Compound; Space group; observed; Functional; Remark; Result
tetragonal PbNi₂V₂O₈ (lead nickel vanadate); I4₁cd; -; r²SCAN+U; -; "maximum local magnetic moment 1.68 μ_B; μ0M 0.00 T; magnetic energy difference ΔE = E_other − EFM (lowest-energy other order) -14 meV per magnetic atom"
CoIn; P6/mmm; -; DFT-r2SCAN; -; "maximum local magnetic moment 1.73 μ_B; μ0M 0.53 T; modulus of the electron spin polarization P(EF) 54 %; magnetic energy difference ΔE = E_other − EFM (lowest-energy other order) 84 meV per magnetic atom"
LiNb2O5; Cmcm; -; r²SCANh; -; "maximum local magnetic moment 0.16 μ_B; μ0M 0.00 T"
tetragonal Fe₂Zn₃; I4/mmm; -; r²SCAN+rVV10; -; "maximum local magnetic moment 2.75 μ_B; μ0M 0.94 T; modulus of the electron spin polarization P(EF) 41 %; magnetic energy difference ΔE = E_other − EFM (lowest-energy other order) 21 meV per magnetic atom"
monoclinic FeO (iron(II) oxide); C2/c; FeO (Fm-3m): ordered moment = 4.03 μB (for Fe, for the composition Fe₀.₉₉O, at 8 K, by neutron diffraction, on a powder); r²SCAN+U; -; "maximum local magnetic moment 3.39 μ_B; μ0M 0.00 T; magnetic energy difference ΔE = E_other − EFM (lowest-energy other order) -52 meV per magnetic atom"
orthorhombic Co₆FeMn; Amm2; -; DFT-r2SCAN; -; "maximum local magnetic moment 3.37 μ_B; μ0M 2.27 T; modulus of the electron spin polarization P(EF) 59 %; magnetic energy difference ΔE = E_other − EFM (lowest-energy other order) 140 meV per magnetic atom"
rhombohedral Ni₆O₇; R3̄; -; DFT-r2SCAN; the magnetic order is undecided; "maximum local magnetic moment 1.58 μ_B; μ0M 0.19 T; modulus of the electron spin polarization P(EF) 93 %; magnetic energy difference ΔE = E_other − EFM (lowest-energy other order) -42 meV per magnetic atom"
monoclinic Mo₂O₆Sc; P2₁/c; -; DFT-HSE06; -; "maximum local magnetic moment 0.48 μ_B; μ0M 0.00 T; magnetic energy difference ΔE = E_other − EFM (lowest-energy other order) -9 meV per magnetic atom"
monoclinic NiO₆SeZn₂; C2/c; -; r²SCAN+U; the magnetic order is undecided; "maximum local magnetic moment 1.68 μ_B; μ0M 0.22 T; magnetic energy difference ΔE = E_other − EFM (lowest-energy other order) 0.0 meV per magnetic atom"
cubic Bi₄Ce₃Pt₃; I4̄3d; -; DFT-r2SCAN; the magnetic order is undecided; "maximum local magnetic moment 0.85 μ_B; μ0M 0.04 T; modulus of the electron spin polarization P(EF) 11 %; magnetic energy difference ΔE = E_other − EFM (lowest-energy other order) -52 meV per magnetic atom"
rhombohedral Co₃MnNa₃O₈; R3̄m; -; r²SCAN+U; -; "maximum local magnetic moment 2.66 μ_B; μ0M 0.00 T; magnetic energy difference ΔE = E_other − EFM (lowest-energy other order) -2 meV per magnetic atom"
monoclinic Ga₂GeMn₂; C2/m; -; DFT-r2SCAN; -; "maximum local magnetic moment 3.08 μ_B; μ0M 0.00 T; modulus of the electron spin polarization P(EF) 0.00 %; magnetic energy difference ΔE = E_other − EFM (lowest-energy other order) -34 meV per magnetic atom"